At the DFT-HSE06 level, BiF2Cl(0 0 1) (Cmcm, No. 63) (7.2-Å-thick slab) shows an electron affinity of 4.27 eV.
At the TM level, a sheet of VPtSe3Te (Pm) (1 layer) (remark: doubtful) shows a work function of 5.12 eV.
At the DFT-r2SCAN level, Br substituting for Se in KAg3ZrSe4 (P-43m) (1 in 16) shows a lattice constant a of 6.527 Å, a mean distance from the doped site to its 5 nearest neighbours of 3.117 Å and a change in volume per atom of 1.768 %.
At the DFT-r2SCAN level, Zr4TiZn(1 0 0) (Cmmm, No. 65) (10.8-Å-thick slab) shows a mean distance to the nearest neighbour of 2.888 Å, a distance between the film's outermost nuclei of 8.741 Å and a shortest distance between two atoms of 2.805 Å.
According to DFT-r2SCAN, PdPt3Si8 (C2/m, No. 12) has a formation energy of -0.36 eV per atom.
At the DFT-r2SCAN level, the Co_Rh defect in La2RhAs2 (P63/mmc, No. 194) (site fraction 1/6) shows a lattice constant a of 4.299 Å, a lattice constant c of 15.60 Å, a mean distance from the doped site to its 3 nearest neighbours of 2.382 Å and a change in volume per atom of -0.431 %.
According to DFT-HSE06, BaRh2Zn(11-20) (R3m, No. 160) (4.4-Å-thick slab) (remark: doubtful) has a calculated smallest direct gap of 0.463 eV.
At the DFT-PBEsol level, the (311) surface of L12 TiPt3 (Pm-3m) (4.7 Å film) shows a work function of 4.95 eV. Experiment gives TiPt3 (Pm-3m) a work function of 5.02 eV (single crystal, (111) face, ultraviolet photoelectron spectroscopy).
According to DFT-r2SCAN, the (100) surface of NaLiSeO4 (I-4) (7.9 Å film) has an electron affinity of 3.16 eV.
At the DFT-PBEsol level, RuAg6Ir2 (Immm, No. 71) shows a formation energy of 0.49 eV per atom.
According to DFT-PBEsol, Ta4CoP(1 0 1) (P4/mcc, No. 124) (7.7-Å-thick slab) has a work function of 4.31 eV.
At the HISS level, MoIr2Al(1 1 0) (P4/mmm, No. 123) (8.0-Å-thick slab) shows a work function of 4.83 eV.